Simulation summary

Q: What does PBEsol give for the Al<sub>3</sub>B<sub>2</sub>P<sub>2</sub>As<sub>3</sub> (11-20) surface (No. 160) (t<sub>film</sub> = 3.7 Å)?
A: The electron affinity is 3.90 eV.

Task: estimate the r2SCAN result for a neutral P vacancy (site 3 of 8) in In3GaP4 (P3m1) (48-atom cell).
Answer: mean outward shift of the defect site's first shell of neighbours -0.003 Å and largest shift of a host atom 0.496 Å

Task: estimate the HSE06@PBE result for the GeZrO<sub>4</sub> (100) surface (No. 65) (t<sub>film</sub> = 13.2 Å).
Answer: computed smallest direct gap 2.709 eV

Task: estimate the revTPSS result for Sr<sub>2</sub>ZrNbO<sub>6</sub> (No. 83) (remark: doubtful: it includes the strain energy of another functional's geometry).
Answer: energy of formation -3.01 eV per atom

Task: estimate the PBE result for a substitutional Ti impurity at the W site (Ti<sub>W</sub>) in WMn<sub>2</sub>Sn (No. 225) (x_Ti = 25%) (remark: doubtful).
Answer: density of states within about 0.4 eV of the Fermi level 0.643 states/eV per atom and spin polarisation near the Fermi level -30.70 %

Q: What does LAK give for a neutral P antisite on the Al site (P<sub>Al</sub>) in InAlPSb (No. 156) (36-atom supercell, referenced to the pure elements) (remark: doubtful: it includes the strain energy of another functional's geometry)?
A: The defect formation energy is 2.44 eV.

Q: What does r2SCAN+D3(BJ) give for indium monoselenide (No. 2)?
A: The volume is 26.8 Å³ per atom.

Task: estimate the LDA result for an isolated sheet of InGaSeTe (No. 8) (1-layer slab).
Answer: energy of formation -0.24 eV per atom

Task: estimate the r2SCAN+D3(BJ) result for Sn3SSe5 (Cm).
Answer: lattice constant a 14.01 Å, lattice constant b 3.802 Å, lattice constant c 9.035 Å, density 5.605 g/cm³, mean distance to the nearest neighbour 2.665 Å and β of the conventional cell 105.3 °

Q: What does r2SCAN give for a substitutional Sn impurity at the Sb site (Sn<sub>Sb</sub>) in Ga<sub>3</sub>As<sub>2</sub>Sb (No. 156) (1 out of 4)?
A: The substitution energy is 0.75 eV.

Task: estimate the PBEsol result for double perovskite strontium nickel tungstate (No. 87) (remark: not the ground state).
Answer: net moment 0.20 μB per atom

Task: estimate the PBEsol result for the sodium zinc antimonide (100) surface (No. 129) (t<sub>film</sub> = 8.8 Å).
Answer: mean distance to the nearest neighbour 2.811 Å, distance between the film's outermost nuclei 6.784 Å and shortest distance between two atoms 2.597 Å

Task: estimate the HSEsol result for the Ga<sub>2</sub>AlSbAs<sub>2</sub> (11-20) surface (No. 156) (t<sub>film</sub> = 8.3 Å).
Answer: electron affinity 3.96 eV

Task: estimate the PBEsol result for a (110)-oriented film of cadmium oxide (around 8 angstroms thick, outermost cadmium swapped out for mercury) (remark: doubtful).
Answer: work function 5.44 eV

Q: What does PBE give for the InGa<sub>2</sub>Bi<sub>3</sub> (100) surface (No. 119) (t<sub>film</sub> = 9.3 Å)?
A: The ionization potential is 4.07 eV.

Q: What does rev-vdW-DF2 give for the CaGa<sub>2</sub>As<sub>2</sub> (11-20) surface (No. 166) (t<sub>film</sub> = 4.0 Å)?
A: The ionization potential is 4.23 eV.

Task: estimate the PBEsol result for a neutral missing O atom (v<sub>O</sub>) in MgZnO<sub>2</sub> (No. 141) (simulation box of 32 atoms).
Answer: computed widest gap near the Fermi level 1.326 eV and computed gap between filled and empty levels 1.326 eV
As measured, MgZnO2 (alloy, P63mc) has a band gap of 4.5 eV (film).

Q: What does PBE give for neutral Li at an interstitial site (Li<sub>i</sub>) in CdZn<sub>5</sub>S<sub>6</sub> (No. 156) (simulation box of 36 atoms)?
A: The largest shift of a host atom is 0.105 Å.

Task: estimate the PET-OMat-S (machine-learned potential) result for a neutral missing P atom (v<sub>P</sub>) (next to 3 Ga and 1 P) in GaAlP<sub>2</sub> (No. 160) (28-atom supercell, referenced to the pure elements).
Answer: defect formation energy 2.15 eV

Task: estimate the PBEsol result for the (11-20) surface of wurtzite MgSe (P63mc) (6.3 Å film).
Answer: electron affinity 3.31 eV

Q: What does PBE give for a neutral missing Ti atom (v<sub>Ti</sub>) in TiTaNi<sub>4</sub> (No. 216) (simulation box of 24 atoms) (remark: doubtful)?
A: The net spin moment of the cell is 0.001 μB and the largest spin moment on one atom is 0.000 μB.

Task: estimate the r2SCAN result for an isolated sheet of HfNbSe<sub>4</sub> (No. 10) (1-layer slab).
Answer: computed band gap 0.00 eV

Task: estimate the PBE result for the 2H delafossite copper gallium oxide (11-20) surface (t<sub>film</sub> = 7.6 Å).
Answer: ionization potential 4.77 eV

Task: estimate the r2SCAN result for Ti<sub>3</sub>Ni<sub>3</sub>Cd<sub>2</sub>Si (No. 38).
Answer: volume 14.7 Å³ per atom

Task: estimate the PBE+D3(BJ) result for Sb substituting for Si in GeSiO4 (I-4) (1 in 5) (remark: doubtful: it includes the strain energy of another functional's geometry).
Answer: substitution energy 6.22 eV

Task: estimate the PBEsol result for MgCd3Se2TeS (Pm).
Answer: mean distance from S to its 4 nearest neighbours 2.522 Å

Task: estimate the PBEsol result for a substitutional Co impurity at the Fe site (Co<sub>Fe</sub>) in FeNiAs<sub>4</sub> (No. 166) (1 out of 4).
Answer: density of states within about 0.4 eV of the Fermi level 0.554 states/eV per atom

Q: What does LDA give for InGaAsSb (No. 160)?
A: The energy of formation is -0.09 eV per atom.

Task: estimate the MACE-MPA-0 (machine-learned potential) result for CdZnSnGeO<sub>6</sub> (No. 146).
Answer: bulk modulus 91 GPa

Task: estimate the PBEsol result for the Li<sub>2</sub>AgCd (110) surface (No. 216) (t<sub>film</sub> = 6.9 Å) (remark: doubtful).
Answer: density of states within about 0.2 eV of the Fermi level 0.461 states/eV per atom

Task: estimate the r2SCAN+D4 result for the Ag<sub>2</sub>In<sub>3</sub> (0001) surface (No. 164) (t<sub>film</sub> = 5.8 Å) (remark: doubtful: it includes the strain energy of another functional's geometry).
Answer: surface energy 0.60 J/m²

Task: estimate the PBE result for a (101)-oriented film of CaFe<sub>2</sub>P<sub>2</sub> (thickness ≈ 7 Å) (remark: doubtful).
Answer: lattice constant a 3.829 Å, lattice constant b 10.64 Å, mean distance to the nearest neighbour 2.324 Å and height between the outermost atoms 6.136 Å